First-principles data

Compound	Symmetry	Case	Theory	Remark	Result	expt.
Hf2TiNbN4	R3m	(11-20) surface, 4.7 Å film	MACE-MPA-0 (machine-learned potential)	-	surface energy γ 2.50 J/m2	-
BaMg4Ge3	P4/mmm	neutral Ba interstitial, 32-atom cell, from the pure elements	BEEF-vdW	doubtful: it includes the strain energy of another functional's geometry	defect formation enthalpy ΔHf 2.46 eV	-
Mg13Mn	C2/m	(110) surface, 14.2 Å film	rMS-RPBEl	not the ground state; doubtful	spin polarization ratio near the Fermi energy -9.56 %	-
tetragonal spinel ZnV2O4	-	Li_V center, on 1 of 8 sublattice sites	WC	-	electronic DOS in a window of about ±0.4 eV centered on the Fermi energy 0.382 states/eV per atom; spin polarization ratio near the Fermi energy 55.73 %; net magnetic moment of the simulation cell (spin only) 3.978 Bohr magnetons; maximum atom-resolved spin moment 1.732 Bohr magnetons	-
RuAl12	Im-3	(001) surface, 11.2 Å film	r²SCAN	-	mean NN distance 2.657 Å; z_max − z_min of the slab's atomic positions 10.10 Å; shortest interatomic distance d_min 2.580 Å	-
triclinic In4Ga2N5As	P1, #1	Pb_Ga center (4-fold site), on 1 of 4 sublattice sites	r²SCAN+SOC	-	electronic DOS in a window of about ±0.4 eV centered on the Fermi energy 0.060 states/eV per atom	-
PuPt	Cmcm	(001) surface, 17.0 Å film	GGA-PBEsol	-	surface energy γ 1.41 J/m2	-
orthorhombic YCoGe2	Cmcm, #63	(100) facet, 10.2 Å slab	DFT-LDA	-	work function 4.05 eV	-
monoclinic K2SnZrSe4	P2/m, #10	In_Zr center, on 1 of 4 sublattice sites	GGA-PBEsol	doubtful	substitution energy E_sub 2.69 eV	-
cubic Ti12Zn3Sn	Im-3m, #229	-	MACE-MPA-0 (machine-learned potential)	-	bulk modulus B0 99 GPa	-
cubic Mn2FeAs	F-43m, #216	-	r²SCAN-L	doubtful	electronic DOS in a window of about ±0.4 eV centered on the Fermi energy 0.638 states/eV per atom; spin polarization ratio near the Fermi energy 84.79 %; maximum atom-resolved spin moment 2.721 Bohr magnetons	-
Mg2Y3Sc	-	(101) film, about 14 Å thick ({301} on the underlying tetragonal axes)	BEEF-vdW	-	work function 3.40 eV	-
monoclinic RhPd4Pt4	Cm, #8	-	HSE	-	calculated band-gap energy 0.00 eV	-
scheelite-type scandium vanadate	I4_1/a, #88	Re_V center, on 1 of 8 sublattice sites	vdW-DF	doubtful: it includes the strain energy of another functional's geometry	substitution energy E_sub 4.26 eV	-
rhombohedral Mg8LaSb6	R-3, #148	(10-11) facet, 13.3 Å slab	r²SCAN	-	surface energy γ 0.63 J/m2	-
rhombohedral Ga4BP4Sb	R3m, #160	(11-20) facet, 5.7 Å slab	GGA-PBEsol	-	surface energy γ 0.51 J/m2	-
HfSn4S9Se	-	V_S^{×} center (site 9 of 9) in a sheet, 30-atom supercell	HSE	-	E_vac − E_VBM 6.00 eV	-
hexagonal Sc4SnBiN2	P-6m2, #187	O_N center, on 1 of 8 sublattice sites	GGA-PBEsol	-	substitution energy E_sub -1.77 eV	-
tetragonal Rh8Sn	I4/mmm, #139	(001) facet, 7.7 Å slab	r²SCAN+D3(BJ)	-	surface energy γ 2.76 J/m2	-
tetragonal HfNbZn2	P4/mmm, #123	V_Zn^{×} center, 32-atom supercell	mBEEF	-	electronic DOS in a window of about ±0.4 eV centered on the Fermi energy 0.665 states/eV per atom	-
wolframite-type MgWO4	P2/c	Mo substituting for Mg, 1 in 4	HISS	-	calculated largest energy gap near the Fermi level 2.130 eV; calculated energy gap between occupied and unoccupied states 1.647 eV; net magnetic moment of the simulation cell (spin only) 4 Bohr magnetons	undoped MgWO4 (wolframite, monoclinic, P2/c): band gap = 4.06 eV
Ba2RuInO6	Fm-3m	Hg substituting for In, 1 in 4	PBE0	not the ground state	calculated largest energy gap near the Fermi level 1.931 eV; calculated energy gap between occupied and unoccupied states 0.000 eV; net magnetic moment of the simulation cell (spin only) 11 Bohr magnetons; maximum atom-resolved spin moment 2.135 Bohr magnetons	-
orthorhombic Ag3InSn2	Cmcm, #63	(010) facet, 8.5 Å slab	HSEsol	-	electronic DOS in a window of about ±0.2 eV centered on the Fermi energy 0.336 states/eV per atom	-
monoclinic Hf2NiP	P2_1/m, #11	-	GGA-PBEsol	-	average volume per atom 15.8 Å3/atom	-